At the GGA-PBEsol level, Cd4SSeTe2 (Pm, No. 6) shows an incompressibility of 47 GPa.
At the GGA-PBE level, Au7Ni (Fm-3m, No. 225) shows an incompressibility of 145 GPa.
At the GGA-PBEsol level, TaC (P6_3/mmc, No. 194) (started as wurtzite) shows an incompressibility of 269 GPa. As measured, TaC (rock salt, Fm-3m) has a bulk modulus of 283 GPa (single crystal, from measured single-crystal elastic constants).
At the WC level, ZnSiTe3 (R3c, No. 161) shows an incompressibility of 62 GPa.
At the GGA-PBE level, B4PAs2Sb (Pmm2, No. 25) shows an incompressibility of 127 GPa.
According to PET-OMAD-S (machine-learned potential), AlAgAu (R3m, No. 160) has an incompressibility of 109 GPa.
At the r²SCAN level, fluorite-type CrH2 (remark: not the ground state; doubtful) shows an incompressibility of 79 GPa.
According to CHGNet 0.3.0 (machine-learned potential), Ruddlesden-Popper ZrBa2O4 has an incompressibility of 100 GPa.
At the PET-OMAD-S (machine-learned potential) level, MoW2S9 (Cmmm) shows an incompressibility of 73 GPa.
According to SevenNet-0 (machine-learned potential), AuCu3-type Sn3Th has an incompressibility of 60 GPa.
At the PET-OMat-S (machine-learned potential) level, NbSiC2 (P3m1) shows an incompressibility of 185 GPa.
According to PET-MAD-S 1.6+D3(BJ) (machine-learned potential), AlScY6N8 (C2/m, No. 12) has an incompressibility of 164 GPa.
According to GGA-PBEsol, Ga6P2AsSb3 (Pm) has an incompressibility of 62 GPa.
According to EAM (force field), Co3Cu (R-3m, No. 166) has an incompressibility of 157 GPa.
According to MACE-MPA-0 (machine-learned potential), β-Sn3N4 has an incompressibility of 128 GPa. When Sn3N4 (Fd-3m) is measured, the bulk modulus is 158 GPa (powder, high-pressure X-ray diffraction in argon).
At the GGA-PBEsol level, MoNb (Pm-3m, No. 221) shows an incompressibility of 233 GPa.